First-principles data

Q: What does rMS-RPBEl give for chalcopyrite-type ZnSnP2?
A: The theoretical minimum direct energy gap is 1.036 eV.
When it is measured, the band gap is 1.45 eV (298 K).

Task: estimate the HSE result for In3PAs2 (space group Cmc21).
Answer: theoretical minimum direct energy gap 0.784 eV
Measurements on In3PAs2 (alloy, F-43m) find a band gap of 0.7 eV (0 K, transmission edge and photoluminescence).